First-principles data

formula & symmetry & case & functional & remark & result & observed \\
\hline
cubic PdIn & Pm$\bar{3}$m, cubic & ε_[110] = +1.6%, uniaxial & HSE06 hybrid DFT & - & atomic volume 18 A^3/atom & - \\
monoclinic PdCu$_2$ & C2/m, monoclinic & P = 8 GPa & EAM (force field) & - & atomic volume 12 A^3/atom & - \\
cubic ordered Sc$_{0.75}$In$_{0.25}$N & Pm$\bar{3}$m, cubic & P = 1.5 GPa & HSE06 hybrid DFT & - & calculated E$_g$ (direct) 1.787 eV & - \\
tetragonal TaTiNb$_4$Si$_4$ & P4/m, tetragonal & - & r2SCAN+D3(BJ) & - & atomic volume 15 A^3/atom & - \\
tetragonal CsCu$_4$S$_3$ & P4/mmm, tetragonal & - & HISS & - & calculated E$_{gap}$ 0.0 eV & - \\
orthorhombic La$_2$AuAg$_3$ & Pmm2, orthorhombic & - & r2SCAN+SOC & - & D(E) averaged from about 0.2 eV below to about 0.2 eV above E$_F$ 0.756 states/eV per atom & - \\
fluorite-type SrCl$_2$ & Fm$\bar{3}$m, cubic & ε$_{biax}$ = +1.2% in the (111) plane & PET-OMat-S+D3(BJ) (machine-learned potential) & - & atomic volume 28 A^3/atom & unstrained SrCl2 (Fm-3m): volume = 28.23 Å³/atom (diffraction) \\
monoclinic SrCuBiTe$_3$ & P2$_1$/m, monoclinic & - & DFT (PBEsol) & doubtful & static dielectric constant κ 30 & - \\
orthorhombic IrN$_2$ & Pnnm, orthorhombic & - & DFT (PBEsol) & - & lowest zone-center optical phonon frequency (negative if imaginary) 172.5 cm^-1 & - \\
LiTlRuH6 & P312 & - & r2SCAN meta-GGA & - & ΔH$_f$ 0.0 eV atom⁻¹ & - \\
Al7P6Sb & R3m & - & HSE06 hybrid DFT & - & calculated E$_{gap}$ 0.4 eV & - \\
monoclinic Sr$_2$SbSnBi & P2$_1$/m, monoclinic & - & DFT (PBEsol) & - & bulk modulus K 29 GPa & - \\